AsSeI [P21/c, No. 14]
functional: r2SCAN+D3
formation energy: -0.18 eV atom⁻¹

Mn3Al2Si3O12 [Ia-3d, No. 230]
functional: vdW-DF-cx
formation energy: -2.52 eV atom⁻¹
observed: formation enthalpy -5695 kJ/mol (polycrystal)